DFT results

## LiMnVO4 (Cmcm)
r2SCAN+U results
atomic volume: 11 Å³/atom
expt.: volume 11.45 Å³/atom (297 K, diffraction)

## In2GaAlP4 (I-4), Si on P's site
r2SCAN+rVV10, against HSE06's band edges results
deepest defect energy level (above the VBM or below the CBM, whichever is closer): 0.17 eV
donor depth below Ec: 2.25 eV
acceptor CTL w.r.t. VBM: 0.17 eV
defect capture barrier Eb (classical): 7.66 eV
acceptor PL peak energy: 2.01 eV

## LiSr₃CdAsS₃ (R3m)
r2SCAN results
atomic volume: 25 Å³/atom

## (0001) CsSc₂ZrSbTe₃ surface (R3m)
r2SCAN results
surface energy: 0.4 J m-2

## SrBiO3 (P21/c)
the study of doping limits (r2SCAN, against HSE06's band edges) results
depth of the n-type pinning level below the bottom of the conduction band: 0.55 eV
p-type Fermi level limit above Ev: 0.21 eV

## Cs2AgInCl6 double perovskite (Fm-3m)
r2SCAN results
r2SCAN high-frequency relative permittivity: 3.44

## LiPd₃ (Pm-3m)
r2SCAN results
magnetic moment: 0.0 μB/atom

## (010) Rb₂Ir₂Pt₂GeSiAs₂ surface (C2)
PBEsol results
surface energy: 0.3 J m-2